First-principles data

Calculations on CdZn5S4Se2 (space group P3m1) (-0.8% uniaxial strain along [1-100]) with DFT-PBE yield an atomic volume of 22.2 A^3/atom.
With DFT-PBE, we obtain for SrCdVO4 (space group I4mm) a theoretical density of 5.871 g cm⁻³, an average nearest-neighbor distance of 2.054 angstrom, a length of lattice vector a of 3.771 angstrom, a c lattice constant of 12.53 angstrom and a first-shell ⟨d⟩ at the Cd site of 2.229 angstrom.
With PBE+D3(BJ), we obtain for TaAsCl (space group P-3m1) a DOS near E$_F$ (about ±0.4 eV) of 0.439 states/eV per atom and a total energy with respect to the P-6m2 configuration with 33% unlike-atom pairs of -14.88 meV atom⁻¹.
Calculations on HgSiO$_3$ (space group C2/m, no. 12) with DFT-PBE yield a min. optical phonon freq. at Γ (imag. as negative) of -51.91 1/cm.
Calculations on Ga$_3$Al$_3$As$_2$Sb$_4$ (space group Cm, no. 8) with PW91 yield a theoretical energy gap of 0.42 eV.
Calculations on TiSi2O6 (space group C222) (P2 order with 67% unlike pairs) with DFT-PBE yield an atomic volume of 16.1 A^3/atom.
Calculations on full-Heusler MnCo$_2$Ge with DFT (r2SCAN) yield a net magnetic moment μ of 1.26 μ_B/atom. Measurements on it find a saturation moment per atom of 1.27 μB (magnetisation measurement).
With DFT-PBE, we obtain for La$_{12}$Ni$_6$Pb (space group Im-3, no. 204) a length of lattice vector a of 10.26 angstrom.
With DFT-PBEsol, we obtain for Re$_2$MoO$_9$ (space group Cmmm, no. 65) (in the W$_2$MoO$_9$ lattice) (remark: doubtful) a DOS near E$_F$ (about ±0.4 eV) of 0.294 states/eV per atom.
With WC, we obtain for Ba2LaRuO6 (space group R-3) (external pressure of 10 GPa) a largest local spin magnetic moment μ$_{spin}$ of 1.491 μB. In experiments on Ba2LaRuO6 (P-1) at ambient pressure, the ordered moment is 1.96 μB (powder, for Ru, neutron diffraction).
With DFT-PBEsol, we obtain for HfZrN2 (space group P4/nmm) an enthalpy of formation of -1.98 eV atom⁻¹.
With WC, we obtain for TiTaCo$_6$ (space group P4/mmm, no. 123) a DOS near E$_F$ (about ±0.2 eV) of 1.210 states/eV per atom, a spin polarization near the Fermi level of -47.76 % and a largest local spin magnetic moment μ$_{spin}$ of 1.033 μB.
With DFT-PBEsol, we obtain for VMn (space group Pm-3m) (+3.6% shear strain between [001] and [110]) a Fermi velocity averaged over the Fermi surface of 5.031 10⁵ m/s, a strain-induced change in total energy of 4.803 meV atom⁻¹ and a shear stress component of 3.605 GPa.
With DFT-PBE, we obtain for stannite CuZn$_2$InSe$_4$ (0.5 GPa) an atomic volume of 24.3 A^3/atom.
Calculations on Ba$_3$SnTi$_2$O$_9$ (space group P4/mmm, no. 123) with r2SCAN+D3(BJ)-ATM yield an atomic volume of 13.1 A^3/atom.
With PET-OMat-S (machine-learned potential), we obtain for K3Au3Sb2 (space group R-3m) (+1.5% uniaxial strain along [0001], other dimensions held) a strain-induced change in total energy of 0.800 meV atom⁻¹ and a σ (uniaxial, tension positive) of 0.519 GPa.
Calculations on ScCu2AlO4 (space group P-3m1) with MACE-MPA-0 (machine-learned potential) yield a min. optical phonon freq. at Γ (imag. as negative) of 58.92 1/cm.
With AM05, we obtain for B1 TaC a DOS near E$_F$ (about ±0.2 eV) of 0.312 states/eV per atom and a Fermi velocity averaged over the Fermi surface of 9.667 10⁵ m/s.
With HSE06@PBE, we obtain for CdZn$_3$SeTe$_3$ (space group P3m1, no. 156) (3 GPa) a theoretical energy gap of 1.07 eV.
Calculations on Zr$_2$HfCN$_2$ (space group P3m1, no. 156) (in the Ti$_2$HfCN$_2$ lattice) with DFT-PBE yield a DOS near E$_F$ (about ±0.4 eV) of 0.250 states/eV per atom.
With DFT (r2SCAN), we obtain for MgCdSe2 (space group R3m) (-0.5% biaxial strain in the (10-10) plane) a theoretical energy gap of 1.86 eV.
With DFT (LDA), we obtain for As2PBr (space group P3m1) a DOS near E$_F$ (about ±0.4 eV) of 0.338 states/eV per atom.
With DFT-PBE, we obtain for Li$_2$NiSn$_2$ (space group I4$_1$/amd, no. 141) a largest local spin magnetic moment μ$_{spin}$ of 0.000 μB.
Calculations on Sn2HfSiO8 (space group R3m) with DFT (r2SCAN) yield a theoretical energy gap of 3.55 eV.